At the MACE-MPA-0 (machine-learned potential) level, a sheet of SnS2 (+2% uniaxial strain along a shortest lattice vector) (remark: without LO-TO splitting) shows an ω_max(Γ) of 315 cm-1.

At the optB88-vdW level, Ga3AlP3As (Cm) shows a formation enthalpy of -0.5 eV atom⁻¹.

At the DFT (PBEsol) level, K2CoTiO4 (Pmm2) shows a magnetic moment per atom of 0.0 Bohr magnetons per atom.

At the HSE06@PBE level, YLa5O9 (Cm) shows a calculated band gap Eg of 5.6 eV.

At the DFT (PBEsol) level, Zn8S5Se3 (P3m1) shows a directionally averaged hole effective mass (harmonic mean) of 0.390 m0.

According to MACE-MPA-0 (machine-learned potential), AlFeBi2O6 (R3) (remark: not the ground state) has an elastic tensor component C44 of 41.16 GPa, a VRH Poisson's ratio of 0.300, a longitudinal sound velocity vl (polycrystalline) of 4.592 km/s, a transverse wave speed cT in a polycrystalline solid of 2.456 km/s and a θD^el of 353.3 K.

According to r2SCAN+rVV10, barium peroxide (BaO2) (I4/mmm) (cell parameters taken from SrO2) (remark: without LO-TO splitting) has an ω_max(Γ) of 933 cm-1. When unstrained BaO2 (I4/mmm) is measured, the highest zone-centre phonon is 843 cm⁻¹ (powder, Raman).

At the SevenNet-0 (machine-learned potential) level, Mo5CrN6 (C2/m) shows a lowest q = 0 optical phonon frequency ν_opt (minus sign if imaginary) of -87.69 cm-1.

According to r2SCAN meta-GGA, MoSeTe (P-3m1) ((0001) in-plane biaxial strain of -3.6%) has a calculated minimum direct band gap of 1.225 eV.

At the MEAM (force field) level, CoNi2Mn (P3m1) shows a volume of 11 Å^3/atom.

According to DFT (PBEsol), CuScW2O8 (P2) has a volume of 11 Å^3/atom.

According to DFT (PBEsol), cubic SrTiO3 (Pm-3m) has a volume of 12 Å^3/atom. In the lab, SrTiO3 (Pm-3m) shows a volume of 11.91 Å³/atom (diffraction).

At the DFT-LDA level, Ta5ZrCN5 (P3m1) shows a volume of 11 Å^3/atom.

According to r2SCAN meta-GGA, WTiO5 (Pm) ((001) in-plane biaxial strain of +2%) has a lattice parameter along the a axis of 6.267 angstrom, a lattice parameter b of 3.782 angstrom, a unit cell dimension c of 7.271 angstrom, a density of 6.015 g/cm³, a nearest-neighbor distance averaged over all atoms of 1.877 angstrom and a shortest bond length from Ti to its first coordination sphere of 1.895 angstrom.

At the SevenNet-l3i5 (machine-learned potential) level, SnCdSi2O6 (C2/c) shows a volume of 13 Å^3/atom.

According to DFT (PBE), Ta2WCN2 (Pm) has a W-site bond length averaged over the 6 nearest neighbours of 2.151 angstrom.

According to PET-OMat-S (machine-learned potential), WSiC2 (P3m1) has a GH of 80.24 GPa, a VRH-averaged elastic modulus E of 214.3 GPa, an elastic tensor component C11 of 331.1 GPa, an elastic tensor component C12 of 176.5 GPa, an elastic tensor component C13 of 121.6 GPa and an elastic tensor component C33 of 457.9 GPa.

According to AM05, Ga2Sc2Mg (P4/mbm) ((001) in-plane biaxial strain of +1.5%) has a D(E) averaged from about 0.2 eV below to about 0.2 eV above EF of 0.749 states/eV per atom.

According to DFT (PBEsol), MgCdAlGa3Se8 (R3m) has a formation enthalpy of -0.6 eV atom⁻¹.

At the PET-MAD-S 1.6+D3(BJ) (machine-learned potential) level, Al4As3Sb (Amm2) (remark: without LO-TO splitting) shows an ω_max(Γ) of 376 cm-1.

According to SCAN, Mn2STe (R-3m) (+2.4% [0001] uniaxial strain) has a magnetic moment per atom of 0.0 Bohr magnetons per atom.

At the optB88-vdW level, LaBiAl2O6 (R32) (+3% biaxial strain in the (0001) plane) shows a calculated minimum direct band gap of 2.577 eV.

At the DFT (PBE) level, Ti2ZrHfO8 (C222) ((100) in-plane biaxial strain of +2%) (remark: doubtful) shows a directionally averaged hole effective mass (harmonic mean) of 3.220 m0.

At the PET-OMat-S (machine-learned potential) level, TiSiC2 (P63mc) (applied [1-100]–[0001] shear of +3.38%) shows an energy relative to the unstrained structure of 2.354 meV/atom and a shear stress of 1.853 GPa.

According to SevenNet-0 (machine-learned potential), HfNbO4 (I41/a) has a formation enthalpy of -2.9 eV atom⁻¹.

At the r2SCAN meta-GGA level, ZrS2 (P63/mmc) shows a calculated band gap Eg of 0.0 eV. In experiments on ZrS2 (C6, P-3m1), the band gap is 1.68 eV (indirect).

According to PBE+D3(BJ), CuC5N3H4S (P21) (at p = 6 GPa) has a calculated band gap Eg of 1.1 eV.

According to HSE06@PBE, Bi2AgRbO4 (C2) has a calculated band gap Eg of 3.2 eV.

According to r2SCAN meta-GGA, InB5As6 (Cm) (remark: doubtful: it includes the strain energy of another functional's geometry) has a formation enthalpy of 0.0 eV atom⁻¹.

According to DFT (PBE), GeBi3SbTe7 (P3m1) (at 2 GPa) (remark: doubtful: the gap is so narrow that the bands may be inverted) has a directionally averaged hole effective mass (harmonic mean) of 0.038 m0.

At the DFT (PBEsol) level, KF (Fm-3m) shows a lattice parameter along the a axis of 5.310 angstrom, a density of 2.578 g/cm³, a nearest-neighbor distance averaged over all atoms of 2.655 angstrom, a shortest bond length from F to its first coordination sphere of 2.655 angstrom and a largest F–ligand distance in the first coordination shell of 2.655 angstrom. Experimentally, it has a = 5.33 Å and a density of 2.5257 g/cm³ (NaCl structure, 295 K).

According to DFT (PBE), HfBa2S4 (I4/mmm) has a lattice parameter along the a axis of 4.964 angstrom, a unit cell dimension c of 15.78 angstrom, a density of 4.965 g/cm³, a nearest-neighbor distance averaged over all atoms of 2.678 angstrom and a largest Ba–ligand distance in the first coordination shell of 3.525 angstrom. When HfBa2S4 (I4/mmm) is measured, a = 4.834, c = 15.842 Å (powder X-ray diffraction).